compound; space group; theory; remark; volume per atom [Å³ per atom]; experiment
Tl3AsSe3; R3m; PET-MAD-S 1.6 (machine-learned potential); -; 30.5; volume = 28.50 Å³/atom (diffraction)
GaAlAsP; Cm; r2SCAN meta-GGA; -; 21.6; -
ordered NbMo1.5W0.5; P3m1; PET-MAD-S 1.6 (machine-learned potential); -; 16.5; -
SnHfO3; R-3; rev-vdW-DF2; -; 17.2; -
SrSnO2; P2_1/m; DFT (PBEsol); -; 20.3; -
Na2PdH4; I4/mmm; r2SCAN meta-GGA; -; 12.9; -
Ga2Al3As4Sb; R3m; PET-OMat-S (machine-learned potential); -; 24.8; -
MgCdTe2; R3m; DFT (PBEsol); -; 33.8; -
ordered In0.5Ga0.5N; R3m; PET-MAD-S 1.6 (machine-learned potential); -; 13.5; -
cubic HfO2; -; MACE-MPA-0 (machine-learned potential); -; 10.9; volume = 11.15 Å³/atom (diffraction)
TaNbCN; R3m; DFT (PBE); -; 11.1; -
WO3; P2_1/c; DFT (PBEsol); -; 13.5; WO3 (P4/nmm): volume = 13.83 Å³/atom (diffraction)
Y2Sc6AlInN10; Pm; DFT-LDA; -; 11.4; -
Sb2Se2Te; R3m; DFT-LDA; -; 28.0; volume = 28.79 Å³/atom (diffraction)
Pt4Bi5P3; R3; DFT (PBEsol); -; 21.3; -
CdMg2O3; R3; DFT (PBEsol); -; 13.3; -
Si2CO2; I-4m2; DFT-LDA; -; 10.3; -
B2 AlCo; Pm-3m; DFT (PBEsol); -; 11.2; -
YAlGaN3; Cc; DFT (PBEsol); -; 12.7; -
K2TaNbO6; Fm-3m; SevenNet-l3i5 (machine-learned potential); -; 13.2; -
NbVCO; R3m; MACE-MPA-0 (machine-learned potential); doubtful: it relaxed to a cell whose proportions differ from the given one's by over 8%; 12.6; -
Al2Cu; Cmcm; PET-OMat-S (machine-learned potential); -; 14.5; Al2Cu (I4/mcm): volume = 14.96 Å³/atom (diffraction)
Sc4AlN5; Immm; PET-OMat-S+D3(BJ) (machine-learned potential); -; 10.7; -
CoPtGeSi; Pmn2_1; MACE-MPA-0 (machine-learned potential); -; 14.3; -